Simulation summary

compound  space group  case  expt.  method  remark  top optical phonon [cm⁻¹]
In3AlP3Sb  Amm2  -  -  PET-OMat-S (machine-learned potential)  without LO-TO splitting  280
InBP2  R3m  using the GaBP2 cell parameters  -  DFT-PBE  without LO-TO splitting  812
defect chalcopyrite HgGa2S4  -  -  -  DFT-PBEsol  without LO-TO splitting  359
Sc2AgSn  F-43m  -  -  MACE-MPA-0 (machine-learned potential)  without LO-TO splitting  161
Ti3InN4  Pm-3m  -  -  DFT-PBE  without LO-TO splitting  609
ordered In0.125Ga0.875S  P3m1  -  -  SevenNet-0+D3(BJ) (machine-learned potential)  without LO-TO splitting  336
SnHgSeTe  R3m  -  -  rVV10  without LO-TO splitting  116
Mg2SiO4  I4/mmm  -  Mg2SiO4 (spinel, Fd-3m): highest zone-centre phonon = 837 cm⁻¹ (powder, micro-Raman)  DFT-PBE  without LO-TO splitting  853
KLiSnN2  P-4m2  under biaxial strain of +1% in the (100) plane, other dimensions fixed  -  DFT-PBEsol  without LO-TO splitting  548
HfPt2NiSi4  Pm  -  -  PET-OMat-S (machine-learned potential)  without LO-TO splitting  361
PtS2  P-3m1  -  PtS2 (P-3m1): highest zone-centre phonon = 343 cm⁻¹ (film, Raman)  vdW-DF-cx  without LO-TO splitting  339
In3SbSe3Te3  Pm  -  -  r2SCAN+rVV10  without LO-TO splitting  196
Ta3VS10  Pm  -  -  PET-MAD-S 1.6 (machine-learned potential)  without LO-TO splitting  462
TaAs2  C2/m  -  highest zone-centre phonon = 286.3 cm⁻¹ (monoclinic, single crystal, 10 K, polarized Raman scattering)  PET-OMAD-S+D3(BJ) (machine-learned potential)  without LO-TO splitting  285
ZnTiCO  R3m  -  -  DFT-PBE  without LO-TO splitting  733
IrWO5  Amm2  -  -  PET-MAD-S 1.6 (machine-learned potential)  without LO-TO splitting  913